orthorhombic CaGe2O5 by r2SCANh (remark: without LO-TO splitting) -> ω_max(Γ) 811 cm^-1
ordered Mg0.5Cd0.5S (#122) by HSEsol (remark: without LO-TO splitting) -> ω_max(Γ) 353 cm^-1
Mg5SeS4 (I4/mmm) by r2SCAN meta-GGA (remark: without LO-TO splitting) -> ω_max(Γ) 358 cm^-1
ordered GaSe0.75S0.25 (#186) by r2SCAN+D4 (remark: without LO-TO splitting) -> ω_max(Γ) 334 cm^-1 [experimental value: GaSe0.75S0.25 (alloy, P-6m2): highest zone-centre phonon = 324.9 cm⁻¹ (300 K, Raman scattering)]
Bi2W3O12 (#14) by HSE06 hybrid DFT (remark: without LO-TO splitting) -> ω_max(Γ) 1002 cm^-1
NaErTi2O6 (#31) by r2SCAN+rVV10 (remark: without LO-TO splitting) -> ω_max(Γ) 812 cm^-1
α-Zn2V2O7 by HSE06 hybrid DFT (remark: without LO-TO splitting) -> ω_max(Γ) 1016 cm^-1
In2V2O7 (#12) by r2SCAN+U (remark: without LO-TO splitting) -> ω_max(Γ) 791 cm^-1
AgAlTeS (#9) by HSEsol (remark: without LO-TO splitting) -> ω_max(Γ) 432 cm^-1
La4Ti3O12 (R-3) by r2SCAN meta-GGA (remark: without LO-TO splitting) -> ω_max(Γ) 755 cm^-1
NaInTe2 (I-42d) by r2SCAN+rVV10 (remark: without LO-TO splitting) -> ω_max(Γ) 178 cm^-1
Li4TiO4 (#63) by r2SCAN+rVV10 (remark: without LO-TO splitting) -> ω_max(Γ) 769 cm^-1
InTeS (P21/c) by r2SCAN+rVV10 (remark: without LO-TO splitting) -> ω_max(Γ) 322 cm^-1
zeta-Nb2O5 by HSE06 hybrid DFT (remark: without LO-TO splitting) -> ω_max(Γ) 966 cm^-1 [experimental value: highest zone-centre phonon = 935 cm⁻¹ (B, 298 K)]
Sr2Bi2O5 (#11) by r2SCANh (remark: without LO-TO splitting) -> ω_max(Γ) 666 cm^-1
Ca2VO3 (#164) by r2SCAN meta-GGA (remark: without LO-TO splitting) -> ω_max(Γ) 512 cm^-1